compound; space group; case; experiment; theory; remark; calculated band gap [eV]
Sr3Ca5As4; C2; +1.12% shear strain between [010] and [001]; -; LAK; -; 0.00
In2TlRbCl4; P2/m; under biaxial strain of +1.2% in the (010) plane; -; HSE06; -; 2.92
Cr3Sr2As2O2; I-4m2; under biaxial strain of -2% in the (001) plane; -; HSE06; -; 0.00
ZrCaO3; R-3c; -; -; r²SCAN; -; 4.47
Ga4NiCo3Ge4; I-42m; -; -; LDA; not the ground state; 0.00
Pb2TeI2; R-3m; -; -; vdW-DF3-opt2; -; 1.43
ZnMgY2Cs2Se6; Amm2; -; -; PBEsol; -; 2.19
La4O4TeS; Cmmm; -; -; HSE06; -; 3.27
Cu2SnS3; Cc; -0.5% uniaxial strain along [001]; -; HISS; -; 1.41
ZnIr2Zr; P4/mmm; under biaxial strain of +1.5% in the (110) plane, other dimensions fixed; -; HSE12s; -; 0.00
ordered Ga0.5Al0.5N; P-4m2; under biaxial strain of -0.8% in the (001) plane; -; HLE16; -; 3.53
ordered Mo0.5W0.5O3; P-1; -; -; r²SCAN; -; 2.16
CsNbF6; R-3m; -; -; HSE06; -; 7.74
Sn3ZrSe8; P-3m1; -; -; HSE06; -; 1.08
AuAgTi; I4mm; -; -; r²SCAN; -; 0.00
TiZr3Hf2N6; P-62m; -; -; PBEsol+DMFT; -; 0.00
RbAlTe2; I4/mcm; on the lattice of KAlTe2; -; evGW@r²SCAN; -; 3.30
Ga2Co3B2; Cmmm; in the Co3Al2B2 lattice; -; HSE06; -; 0.00
MoRh2Al; P4/mmm; -; -; PBEsol; -; 0.00
AlN; F-43m; -0.75% uniaxial strain along [111]; unstrained AlN (zincblende, F-43m): band gap 5.4 eV (0 K); HSE06; -; 4.58
IrCoSi2; P21; -; -; HSE06; -; 0.00
Pd4RuTi3; P4/mmm; -; -; vdW-DF-cx; -; 0.00
BaB2TiO6; R-3; in the BaB2HfO6 lattice; -; mBJ; -; 3.13
SrSe; P6_3/mmc; in the SrTe lattice; unstrained SrSe (phase not stated): band gap 3.81 eV (2 K, indirect, X-Γ); HSE06; -; 2.84
Pt2CsFr3H4; Amm2; -; -; HISS; -; 2.26
wurtzite BP; P63mc; -; BP (F-43m): band gap 2.1 eV; HSE06; -; 1.79
Cu4Y4O4SSe3; P4mm; -; -; DD-RSH-CAM+SOC; -; 3.14
ZnNa2SiS4; I-4; -; -; mBEEF; -; 4.14
CdZn4S3Te2; R3m; -1.5% biaxial strain in the (11-20) plane; -; HISS; -; 1.67
NaLi2BiBr6; R-3; -; -; HISS+SOC; -; 3.52
Sr2KRbSb2; P4mm; -; -; DD-r²SCANH+SOC; -; 2.30
Mg2PH; R-3m; -; -; HSE12; -; 2.92